Calculated properties

B20 NiSi (P2_13), +2.4% uniaxial deformation along [001], cell otherwise fixed by HSE06 (remark: without LO-TO splitting) → highest zone-center phonon 370 cm⁻¹; vs observed: NiSi (Pnma): highest zone-centre phonon = 398 cm⁻¹ (film, Raman scattering at room temperature)
H3F2 (P1), at 3 gigapascals by LDA (remark: without LO-TO splitting) → highest zone-center phonon 4051 cm⁻¹